First-principles data

LiScFe₂O₄ in No. 123 | optB88-vdW | density of states within about 0.2 eV of the Fermi energy: 0.458 states/eV per atom | spin polarization near the Fermi level: -59.38 % | max. atomic spin moment m_s: 2.590 Bohr magnetons
Ga₃AlAs₄ in No. 156, under 2 GPa pressure | LDA | volume: 22 Å3/atom
2H-tungsten diselenide in No. 194, under 6 GPa pressure | PBE+D3(BJ) | relative volume change: -7.888 %
VReS₃Se in No. 156, using the MoReS₃Se cell parameters | rSCAN | density of states within about 0.2 eV of the Fermi energy: 0.476 states/eV per atom | spin polarization near the Fermi level: -0.14 % | max. atomic spin moment m_s: 0.857 Bohr magnetons
Mg2SnSiO6 in R3, +3% biaxial strain in the (0001) plane, other dimensions held | PBEsol+D3(BJ) | calculated energy band gap: 3.1 eV
HfTiN₂ in No. 123 | LAK | density of states within about 0.2 eV of the Fermi energy: 0.422 states/eV per atom | average electron speed at the Fermi level: 7.205 10⁵ m/s
copper in No. 225 | RPBE | volume: 13 Å3/atom; vs experimental value: volume = 11.58 Å³/atom (diffraction)
Ti₂CN in No. 123 | PBE | volume: 10 Å3/atom
Sr2RuO2S2 in Imm2, -1% biaxial strain in the (001) plane | PBEsol (remark: doubtful: the average over energy may be far from the value at the Fermi level itself, and can even change the other way) | density of states within about 0.2 eV of the Fermi energy: 0.392 states/eV per atom
ThTc2Si2 in I4/mmm, -0.8% biaxial strain in the (001) plane | PBEsol | lowest zone-center optical phonon frequency (negative if imaginary): 98.14 cm-1
Al2ZrO5 in Cmcm | MACE-MPA-0 (machine-learned potential) | lowest zone-center optical phonon frequency (negative if imaginary): -65.87 cm-1
BaPCl in Cc, -2% biaxial strain in the (001) plane | PBEsol | calculated energy band gap: 0.6 eV
HgZnS2 in Cm, -0.8% biaxial strain in the (001) plane | GLLB-SC | effective mass of electrons: 0.12 m0
8H-silicon carbide in No. 186, -0.8% biaxial strain parallel to (0001) | PBE+D3 | effective mass of electrons: 0.38 m0; vs experimental value: unstrained SiC (alpha, wurtzite, P63mc): electron mass = 0.6 m_e (300 K)
WTaFe₂ in No. 225 | r2SCAN | c12: 187.0 GPa | c44: 85.52 GPa | max. atomic spin moment m_s: 1.903 Bohr magnetons | Poisson's ratio from the Hill-averaged bulk and shear moduli: 0.352 | longitudinal acoustic velocity (polycrystalline average): 4.820 km s⁻¹ | transverse sound velocity v_t of the polycrystalline aggregate: 2.306 km s⁻¹
WMn₃Zn₄ in No. 123 | MACE-MPA-0 (machine-learned potential) | c11: 106.2 GPa | c12: 150.9 GPa | c13: 111.7 GPa | c33: 198.3 GPa | c44: 93.82 GPa